{"formula": "27R-silicon carbide", "case": "uniaxial strain ε = -1% along [0001]", "xc": "r²SCAN+D3(BJ)", "calculated minimum direct energy gap [eV]": 3.612, "experiment": "unstrained SiC (3C, F-43m): smallest direct gap 6.0 eV (298 K)"}
{"formula": "chromium disilicide", "sg": "Fddd", "case": "under biaxial strain of +2% in the (001) plane", "xc": "hybrid DFT (HSE06)", "calculated minimum direct energy gap [eV]": 1.094, "E_strain [meV atom⁻¹]": 9.691, "mean in-plane stress (negative in compression) [GPa]": 6.433, "experiment": "unstrained CrSi2 (P6222): smallest direct gap 0.67 eV (optical absorption)"}
{"formula": "HfSi3C4", "sg": "P-4m2", "case": "on the lattice of TiSi3C4", "xc": "DFT (r2SCAN)", "calculated minimum direct energy gap [eV]": 1.144}
{"formula": "tetragonal scheelite BVO", "case": "under biaxial strain of -3% in the (110) plane", "xc": "DFT (PBEsol)", "calculated minimum direct energy gap [eV]": 1.993}
{"formula": "Zn₂SnSiN₄", "sg": "Pm", "xc": "HSE12", "calculated minimum direct energy gap [eV]": 1.555}
{"formula": "Mg3Zn2Se5", "sg": "I-4m2", "xc": "M05", "calculated minimum direct energy gap [eV]": 4.151}
{"formula": "GeBiTe3", "sg": "R-3", "case": "on the lattice of GeSbTe3", "xc": "HSE12s", "calculated minimum direct energy gap [eV]": 0.475}
{"formula": "CuHg₂ScSe₄", "sg": "I4̄", "xc": "r²SCAN+rVV10", "calculated minimum direct energy gap [eV]": 0.852}
{"formula": "vanadium(V) oxide", "sg": "P1̄", "case": "uniaxial strain ε = +1% along [100]", "xc": "vdW-DF3-opt1", "calculated minimum direct energy gap [eV]": 1.896, "experiment": "unstrained V2O5 (Pmmn): smallest direct gap 2.3 eV (powder, diffuse reflectance)"}
{"formula": "Al₅P₄As", "sg": "Imm2", "case": "under 8 GPa", "xc": "vdW-DF3-opt2", "calculated minimum direct energy gap [eV]": 1.236}
{"formula": "SrBaO2", "sg": "I41/amd", "xc": "DFT (PBEsol)", "calculated minimum direct energy gap [eV]": 2.246}
{"formula": "HfSnS₄", "sg": "P3m1", "case": "under biaxial strain of +1.5% in the (0001) plane", "xc": "vdW-DF-C09", "calculated minimum direct energy gap [eV]": 1.540}
{"formula": "ScAlN2", "sg": "P3m1", "case": "+2% biaxial strain in the (11-20) plane", "xc": "DFT (LDA)", "calculated minimum direct energy gap [eV]": 2.946}
{"formula": "Bi₂Ge₂O₇", "sg": "C2/m", "case": "in the Bi₂Si₂O₇ lattice", "xc": "B3PW91", "calculated minimum direct energy gap [eV]": 3.509}
{"formula": "GaAlAsSb", "sg": "Pmm2", "case": "under biaxial strain of -2.4% in the (001) plane", "xc": "DFT (PBEsol)", "remark": "doubtful: the gap is so narrow that the bands may be crossed or inverted", "calculated minimum direct energy gap [eV]": 0.294}
{"formula": "Mg₂HgZn₂Se₅", "sg": "R3m", "case": "uniaxial strain ε = +1% along [112̄0]", "xc": "MVS", "calculated minimum direct energy gap [eV]": 1.886}